First-principles data

Q: What does PBEsol give for ordered ZnSe₀.₇₅S₀.₂₅ (space group P4̄3m, #215) (remark: without LO-TO splitting)?
A: The highest zone-center phonon is 289 cm-1.

Q: What does PET-OMAD-S (machine-learned potential) give for TaWC (space group P3m1)?
A: The bulk modulus is 276 GPa.

Q: What does PBEsol give for Ta2CrC2 (space group R-3m) (spins alternating (0001) planes)?
A: The density is 12.55 g/cm³ and the mean distance to the nearest neighbour is 2.114 Å.

Q: What does PBEsol give for spinel MgGa2O4 (space group Fd-3m) (-2% biaxial strain in the (001) plane) (remark: without LO-TO splitting)?
A: The highest zone-center phonon is 693 cm-1.
When unstrained MgGa2O4 (alloy, Fd-3m) is measured, the highest zone-centre phonon is 752.2 cm⁻¹ (Raman).

Q: What does PBE give for ordered GaP₀.₄As₀.₆ (space group I4̄m2, #119) (-0.8% (001) biaxial strain)?
A: The hole mass (harmonic mean over directions) is 0.096 m_e, the energy relative to the unstrained cell is 1.075 meV/atom and the mean in-plane stress, positive in tension is -0.956 GPa.

Task: estimate the PET-OMat-S (machine-learned potential) result for Nb₃TiC₂N₂ (space group R3m, #160).
Answer: shear modulus (Hill average) 143.1 GPa, Young's modulus (Hill average) 365.7 GPa, elastic constant C11 471.5 GPa, elastic constant C12 168.0 GPa, elastic constant C13 183.8 GPa and elastic constant C33 458.2 GPa

Task: estimate the PBEsol result for GaNi₃ (space group Pm3̄m, #221) (in the Ni₃Si lattice) (remark: without LO-TO splitting).
Answer: highest zone-center phonon 308 cm-1

Task: estimate the PBEsol result for Ga₃As₂P (space group P3m1, #156).
Answer: theoretical smallest direct gap 0.773 eV

Task: estimate the PET-OMat-S (machine-learned potential) result for NbTiGe₂ (space group Cmmm, #65) ([010], [001] shear strain component = +3.6%).
Answer: energy relative to the unstrained cell 1.370 meV/atom and shear stress 0.682 GPa

Q: What does r2SCAN give for tetragonal VLaO₄ (space group I4₁/amd, #141) (+2% (100) biaxial strain)?
A: The lattice constant c is 6.680 Å, the density is 4.495 g/cm³, the mean distance to the nearest neighbour is 1.843 Å, the shortest distance from La to its first shell of neighbours is 2.443 Å, the longest distance from La to its first shell of neighbours is 2.609 Å and the strain normal to the (100) plane is -1.149 %.
As measured, unstrained VLaO4 (I41/amd) has a = 7.458, c = 6.542 Å (X-ray diffraction).

Q: What does SevenNet-0 (machine-learned potential) give for monoclinic HfO2 (space group P21/c)?
A: The volume is 11.6 Å³/atom.
Experimentally, it has a volume of 11.53 Å³/atom (diffraction).

Q: What does PBEsol give for ordered CuGa₁.₅Al₁.₅ (space group P4̄m2, #115) (at 5 gigapascals)?
A: The density of states within about 0.2 eV of the Fermi level is 0.325 states/eV per atom.

Task: estimate the PBEsol result for ordered Zr₀.₅Ti₀.₅Si (space group Pmn2₁, #31) (+1% (001) biaxial strain).
Answer: lattice constant a 3.739 Å, lattice constant b 6.764 Å, lattice constant c 5.113 Å, density 5.015 g/cm³, mean distance to the nearest neighbour 2.538 Å and shortest distance from Si to its first shell of neighbours 2.442 Å

Task: estimate the PBEsol result for NiCoB₂ (space group Pmn2₁, #31).
Answer: density 7.506 g/cm³, mean distance to the nearest neighbour 1.943 Å, lattice constant a 2.971 Å, lattice constant b 5.346 Å, lattice constant c 3.879 Å and mean distance from the Co site to its 7 nearest neighbours 2.092 Å

Q: What does r2SCAN+D3(BJ) give for ZrSe₃ (space group P2₁/m, #11) (uniaxial [100] strain of -0.75%)?
A: The lattice constant a is 5.385 Å, the lattice constant b is 3.762 Å, the lattice constant c is 9.485 Å, the density is 5.719 g/cm³, the mean distance to the nearest neighbour is 2.540 Å and the shortest distance from Se to its first shell of neighbours is 2.346 Å.
In experiments on ZrSe3 (P21/m), a = 5.415, b = 3.753, c = 9.473 Å (295 K, powder X-ray diffraction, on the paper's own axes).

Q: What does SevenNet-0 (machine-learned potential) give for PbSn₆Si₃ (space group Cm, #8)?
A: The bulk modulus is 46 GPa.

Q: What does PBEsol give for Mg3Zn5O8 (space group Cm) (-1% uniaxial strain along [100])?
A: The longest distance from O to its first shell of neighbours is 1.995 Å and the mean transverse strain is 0.331 %.

Task: estimate the PBEsol result for Al₂Sc₂YN₅ (space group R3m, #160) (-2% (0001) biaxial strain).
Answer: volume 10.3 Å³/atom

Q: What does SevenNet-l3i5 (machine-learned potential) give for NbScCa₂O₆ (space group P4/mmm, #123)?
A: The formation energy is -2.93 eV/atom.

Task: estimate the LDA result for PdCoNbY (space group Amm2, #38) (at 6 gigapascals).
Answer: theoretical band gap 0.00 eV

Q: What does PBEsol give for YAlO₃ (space group P3m1, #156) (at 6 gigapascals)?
A: The volume is 11.1 Å³/atom.
Experiment gives YAlO3 (P63/mmc) at ambient pressure a volume of 12.34 Å³/atom (diffraction).

Task: estimate the r2SCAN result for Cu₄SrAs₂ (space group R3̄m, #166) (-2% (0001) biaxial strain).
Answer: volume 16.4 Å³/atom
As measured, unstrained Cu4SrAs2 (R-3m) has a volume of 17.08 Å³/atom (diffraction).

Q: What does MACE-MPA-0+D3(BJ) (machine-learned potential) give for ordered In₀.₇₅Ga₀.₂₅Te (space group P3m1, #156)?
A: The bulk modulus is 23 GPa.

Q: What does GW (G₀W₀@PBE) give for SnO₂ (space group I4̄2d, #122)?
A: The theoretical smallest direct gap is 4.261 eV.
When SnO2 (P42/mnm) is measured, the band gap is 3.5 eV (n-type electrode).

Task: estimate the r2SCAN result for WMgSr₂O₆ (space group P4/mbm, #127).
Answer: formation energy -2.85 eV/atom

Task: estimate the PBEsol0 result for ordered In₀.₅Al₀.₅N (space group Cm, #8).
Answer: theoretical smallest direct gap 2.998 eV
In experiments on In0.5Al0.5N (alloy, wurtzite, P63mc), the optical gap is 2.56 eV (film, sputtered on sapphire, degenerate n-type 10^20-10^21 cm-3, Burstein-Moss shifted).

Q: What does PET-MAD-S 1.6 (machine-learned potential) give for WTa (space group Cmmm, #65)?
A: The shear modulus (Hill average) is 70.39 GPa, the Young's modulus (Hill average) is 188.0 GPa, the energy relative to the Imma structure is 24.19 meV/atom, the Poisson's ratio (Hill average) is 0.336, the longitudinal speed of sound in a polycrystal is 3.980 km/s and the transverse speed of sound in a polycrystal is 1.980 km/s.

Q: What does PBEsol give for Ba2SrTi3O9 (space group Cmmm) (-0.5% biaxial strain in the (001) plane)?
A: The volume is 12.2 Å³/atom.

Task: estimate the LDA result for W₂CuCdO₈ (space group P2, #3).
Answer: density of states within about 0.4 eV of the Fermi level 0.241 states/eV per atom, spin polarisation near the Fermi level -62.92 % and largest spin moment on one atom 0.597 μB

Q: What does LDA give for NaAgCuF4 (space group Pc) (+2.25% shear strain between [010] and [001])?
A: The largest spin moment on one atom is 0.655 μB and the shear stress is 0.435 GPa.

Task: estimate the r2SCAN result for ordered Mg₀.₅Zn₀.₅Se₀.₂₅Te₀.₇₅ (space group Fmm2, #42) (under uniaxial strain of -1.5% in the [100] direction, other dimensions fixed).
Answer: mean distance to the nearest neighbour 2.570 Å, shortest distance from Zn to its first shell of neighbours 2.491 Å and longest distance from Zn to its first shell of neighbours 2.661 Å

Task: estimate the PBE result for AlIrPtAs (space group Pmn2₁, #31).
Answer: lowest optical phonon at the zone centre (negative if imaginary) 66.90 cm⁻¹